First-principles data

[rev-vdW-DF2] rock-salt zirconium nitride (Fm-3m): calculated band gap E_g = 0.0 eV; vs expt.: band gap 0 eV (a metal, no gap)